Calculated properties

## rock salt SrTe
revTPSS results
shear modulus of a randomly oriented polycrystal: 21.3 GPa
isotropic Young's modulus: 52.7 GPa
Poisson's ratio of a randomly oriented polycrystal: 0.237
elastic stiffness constant C11: 81.1 GPa
elastic stiffness constant C12: 9.6 GPa
elastic stiffness constant C13: 9.6 GPa

## B2H4O4 in P21/c
B3LYP results
remark: it relaxed far from the starting structure
ΔHf: -1.5 eV atom⁻¹
experiment: B2H4O4 (phase not stated): formation enthalpy -335.6 kcal/mol (single crystal, 298 K, reaction calorimetry)

## HfAu in P4/nmm
vdW-DF-cx results
a-axis length: 3.465 Å
unit-cell edge length c: 6.283 Å
experiment: a = 3.46 Å (TiCu type (B11))

## skutterudite CoAs3 in Im-3
HSE06 results
a-axis length: 8.169 Å
experiment: a = 8.204 Å (skutterudite, 298 K)

## rock salt AsPr
r2SCAN+D4 results
remark: 4f levels left out
theoretical E_gap: 0.0 eV

## Ba in Im-3m
BEEF-vdW results
longitudinal sound velocity: 2.12 km s⁻¹
transverse sound velocity: 1.25 km s⁻¹
Debye temperature (ΘD): 99.2 K
experiment: longitudinal speed of sound 2080 m/s (bcc, 293 K), transverse speed of sound 1160 m/s, or 1.16 km/s (W type (bcc)), Debye temperature 110 K (compiled low-temperature limit)

## CoLi3MnNiO6 in C2
AM05 results
local spin moment on Ni: 1.44 μ_B
local spin moment on Mn: 2.38 μ_B

## LiZnN in F-43m
HSEsol results
a-axis length: 4.822 Å
experiment: a = 4.877 Å (fluorite type)

## GaKSe4Sn in I222
vdW-DF-cx results
ΔHf: -0.7 eV atom⁻¹

## EuMnO3 in Pnma
HSE06+D3 results
theoretical min. direct gap: 2.03 eV

## SSiZr in P4/nmm
r2SCAN0 results
remark: the same as without the splitting, since it is a metal in r²SCAN0
top Γ-point phonon frequency ν_max with the long-range dipole-dipole (LO-TO) correction: 352 1/cm

## cubic perovskite BaO3Sn
HSE06+D3 results
elastic stiffness constant C33: 318 GPa
elastic stiffness constant C44: 108 GPa
elastic stiffness constant C66: 108 GPa

## monoclinic O3W in P21/c, geometry optimized with r2SCAN
HSE06 results
theoretical min. direct gap: 2.93 eV
experiment: smallest direct gap 3.5 eV (direct optical gap, photoelectrochemical)

## stannite-type CdCu2Se4Sn
r2SCAN+D4 results
volume per atom: 24 Å3/atom
experiment: volume 24.26 Å³/atom (diffraction)

## Au2K2S4Sn in P-1
r2SCAN+D3 results
a-axis length: 7.246 Å
b-axis lattice constant: 8.144 Å
unit-cell edge length c: 9.056 Å
angle between the b and c axes: 72.41 °
crystallographic angle β: 82.67 °
γ: 69.00 °

## rock-salt AgF in Fm-3m
LDA results
TO phonon frequency at Γ: 211 1/cm
experiment: zone-centre TO phonon 5.1 THz, or 170 cm⁻¹ (NaCl structure)